Within PET-OMat-S+D3(BJ) (machine-learned potential), trigonal Ga5Al3TeSe7 (space group P3m1, no. 156) ((0001) biaxial strain, ε = -0.75%) is found to have an energy difference ΔE with respect to the unstrained lattice of 0.941 meV per atom and an avg. in-plane stress (+ = tension) of -0.815 GPa.
tetragonal LaYO2Te (space group I4mm, no. 107) was studied in SCAN+rVV10, where its conduction-band effective mass equals 7.54 m_0.
Cs2RbRhCl6 (space group Fm-3m) was studied in DFT-PBEsol, where its calculated bandgap energy equals 1.7 eV.
tetragonal CsAgC2 (space group P4/mmm, no. 123) was studied in r2SCAN+SOC, where its formation energy per atom equals 0.3 eV/atom.
Within DFT-r2SCAN, tetragonal YScCu (space group I4mm, no. 107) (fixed YScAg cell) (remark: doubtful: two programs disagree under PBEsol) is found to have a c-axis Drude plasma frequency of 2.500 eV, a (ρλ)_ab of 18.98 10⁻¹⁶ Ω m² and an out-of-plane (c-axis) ρλ product of 22.01 10⁻¹⁶ Ω m².
tetragonal Rb2NbSeBr5 (space group I4mm, no. 107) was studied in DFT-PBEsol (remark: doubtful), where its average high-frequency dielectric constant equals 4.570 and its directionally averaged long-wavelength refractive index equals 2.138.
Na2CuAsS4 (space group I-42m) was studied in DFT-HSE06, where its crystallographic density Dx equals 2.804 g/cm3, its mean NN distance equals 2.341 angstrom, its cell length a equals 5.387 angstrom, its unit-cell parameter c equals 12.76 angstrom and its mean bond length between the Na site and its 4 nearest neighbours equals 2.713 angstrom.
tetragonal Ba2Sc2O5 (space group P4/mmm, no. 123) was studied in DFT-HSE06, where its average volume per atom equals 16 Å³ per atom.
Within DFT-HSE06, rhombohedral PdGeF6 (space group R-3m, no. 166) (remark: doubtful) is found to have a hole effective mass (harmonic mean over directions) of 3.741 m_0.
Ga4As2BiP (space group I-4) (+1.6% biaxial strain in the (110) plane) was studied in DFT-r2SCAN, where its average volume per atom equals 25 Å³ per atom.
rhombohedral In6GaSb7 (space group R3m, no. 160) was studied in PET-MAD-S 1.6 (machine-learned potential) (remark: metallic, and in good metals electrons carry most of the heat; the lattice part leaves out scattering by electrons, so may be too high), where its frequency of the lowest Γ-point optical mode (negative values denote imaginary frequencies) equals 21.54 cm^-1, its mean κ_lat (T = 300 K) equals 11.08 W/(m K), its basal-plane (⊥ c) lattice thermal conductivity at T = 300 K equals 11.35 W/(m K), its lattice thermal conductivity in the c direction at 300 K equals 10.54 W/(m K) and its orientation-averaged phonon thermal conductivity at 300 K for isotopically pure material equals 11.14 W/(m K).
Within MGGAC, MgHgSn2As4 (space group I-4) is found to have a hole effective mass (harmonic mean over directions) of 0.208 m_0.
Li6YLuP4 (space group C2/m) was studied in DFT-r2SCAN, where its crystallographic density Dx equals 3.768 g/cm3, its mean NN distance equals 2.528 angstrom, its cell length a equals 14.90 angstrom, its unit-cell parameter b equals 4.082 angstrom, its unit-cell parameter c equals 7.068 angstrom and its ∠(a, c) of the conventional cell equals 118.3 °.
hexagonal HfAgSi (space group P-6m2, no. 187) was studied in PBEsol+SOC, where its formation energy per atom equals -0.3 eV/atom.
rhombohedral Ca2PtGaO6 (space group R-3, no. 148) (12 GPa) was studied in DFT-HSE06, where its calculated bandgap energy equals 0.0 eV.
LiCuGa2O4 (space group P-6m2) was studied in PBEsol+U, where its average volume per atom equals 11 Å³ per atom.
monoclinic MgZn3Se4 (space group Pm, no. 6) was studied in evGW@r2SCAN, where its calculated bandgap energy equals 3.3 eV.
Within DD-RSH-CAM, tetragonal calcium thioaluminate (space group I422, no. 97) (fixed SrAl2S4 cell) is found to have a calculated minimum vertical band gap of 5.371 eV. In experiments on unstrained CaAl2S4 (Fddd), the band gap is 4.63 eV (single crystal, 300 K, optical energy gap).
Within r2SCAN50, YGaSe2 (space group R-3m) is found to have a calculated minimum vertical band gap of 4.124 eV.
rhombohedral Mg2YSbO6 (space group R-3, no. 148) (fixed Mg2BiSbO6 cell) was studied in DFT-HSE06, where its calculated bandgap energy equals 5.3 eV.
Within DFT-r2SCAN, BaCaTe2 (space group P4/mmm) (on the lattice of SrCaTe2) is found to have a calculated minimum vertical band gap of 1.706 eV.
RuAl2 (space group P4/mmm) was studied in r2SCAN+SOC, where its average volume per atom equals 17 Å³ per atom.
orthorhombic bismuth metasilicate (space group Cmc21, no. 36) (under uniaxial strain of -2% in the [100] direction) was studied in DD-r2SCANH, where its calculated bandgap energy equals 4.7 eV.
monoclinic GaAlP2 (space group C2/m, no. 12) (1 GPa) was studied in DFT-PBEsol (remark: without LO-TO splitting), where its ω_max(Γ) equals 470 cm^-1.
monoclinic La3Y2Si2O12 (space group C2/m, no. 12) was studied in DFT-HSE06, where its average volume per atom equals 13 Å³ per atom.
Within DFT-r2SCAN, orthorhombic Hf2ZrGa3Al6 (space group Fmmm, no. 69) ((001) biaxial strain, ε = -0.8%) (remark: without LO-TO splitting) is found to have an ω_max(Γ) of 355 cm^-1.
Within DFT-HSE06, tetragonal Ag2MnPbSe4 (space group I-42m, no. 121) is found to have a formation energy per atom of -0.4 eV/atom.
rhombohedral BaErB2O6 (space group R-3, no. 148) was studied in DFT-PBEsol (remark: doubtful: the cells may be in different spin or electronic states, so their differences needn't come from the stated change), where its frequency of the lowest Γ-point optical mode (negative values denote imaginary frequencies) equals 74.49 cm^-1.
Cu3AsO2Se2 (space group C2) was studied in DFT-PBEsol, where its frequency of the lowest Γ-point optical mode (negative values denote imaginary frequencies) equals 52.99 cm^-1.
Within DFT-r2SCAN, Y2TeSeF2 (space group C2/m) (+0.5% biaxial strain in the (010) plane) is found to have an average volume per atom of 23 Å³ per atom.
Within SevenNet-l3i5 (machine-learned potential), τ-manganese aluminum (space group P4/mmm, no. 123) (-2.4% (110) biaxial strain, out-of-plane dimension fixed) is found to have an energy difference ΔE with respect to the unstrained lattice of 14.40 meV per atom and an avg. in-plane stress (+ = tension) of -7.660 GPa.
rhombohedral LiYTe2 (space group R-3m, no. 166) was studied in DFT-HSE06, where its calculated minimum vertical band gap equals 2.841 eV.